Calculated properties

Crystal, Space group, System, Theory, Theoretical VBM–CBM gap [eV], measured
CdHgTe2, P4/mmm, 1 + 1 superlattice, HSE06, 0.0, -
lead zirconium oxide (PbZrO₃), Amm2, -, LAK, 3.3, -
Si2Ge2N4SO, Cm, 1 + 1 superlattice, PBEsol, 3.1, -
ordered SnSe₀.₅S₀.₅, P1̄, 4 + 4 superlattice, N12-SX, 0.7, -
Br₄H₂LuSc, P6̄m2, 1 + 1 superlattice, TASK, 3.4, -
Rh-Pt compound Rh₃Pt, I4/mmm, -, PBEsol+DMFT, 0.0, -
Mn-Fe-Co compound Mn₃Fe₃Co₂, Pmm2, 1 + 1 superlattice, LDA, 0.0, -
Nb-W compound NbW₅, C2/m, -, HSE06, 0.0, -
GeO₃Sr, Pm3̄m, -, BEEF-vdW, 0.0, band gap 2.7 eV (cubic perovskite)
Ba-Mg-Co-Ga compound BaMgCoGa₂, P4/mmm, -, r2SCAN, 0.0, -
CuF2, P42/mnm, -, v2-sregTM, 0.0, -
Rh-Pt-Al compound Rh₂PtAl₄, R3̄m, -, HISS+SOC, 0.0, -
Mo-Co-Cu compound Mo₂CoCu, Pmm2, -, HSE06, 0.0, -
Cu₂HgS₂SbSe₂, Fmm2, 1 + 1 superlattice, HSE06, 0.0, -
CaCdP, C2/m, -, r2SCAN, 1.2, -
tetragonal scheelite BiVO4, I41/a, -, DD-RSH-CAM, 4.0, -
Ti-Ag-Au compound Ti₂AgAu, Pmm2, 1 + 1 superlattice, HISS, 0.0, -
Nb-V-Pt compound Nb₂V₂Pt, P2/m, 1 + 1 superlattice, MS2, 0.0, -
CsKCAs2, C2/m, 2 + 2 superlattice, DD-r2SCANH, 2.8, -
Ba-Ca-Zn-In compound BaCa₂Zn₂In₂, R3̄m, -, HSEsol, 0.0, -
Co-Cu compound CoCu₂, Cmcm, -, HSE06, 0.0, -
Rh-Co-Al-Pt compound Rh₄Co₂Al₃Pt₃, Cmmm, 1 + 1 superlattice, PBEsol+DMFT, 0.0, -
LiCuGeSe3, P1, 2 + 2 superlattice, HSE06, 1.1, -
strontium magnesium oxide (SrMgO₄), C2, -, LDA, 2.7, -
Nb-Ni compound NbNi₂, Immm, -, rMS-RPBEl, 0.0, -
magnesium gold boride (MgAuB₄), P6/mmm, 2 + 2 superlattice, HSE06, 0.0, -
ordered Si₀.₅Ge₀.₅O₂, P2₁, 4 + 4 superlattice, HSE06, 5.9, -
ZrTiGe4, Amm2, -, r2SCAN, 0.0, -
K2Ga2O2TeS, Pmm2, 2 + 2 superlattice, r2SCAN, 0.0, -
Mo-Pt compound MoPt₃, Pm3̄m, -, HSE06, 0.0, -
Ti-Cd compound Ti₂Cd, I4/mmm, -, HSE06, 0.0, -
Cr-Ru-Zn compound CrRu₂Zn₂, I4/mmm, -, mBEEF, 0.0, -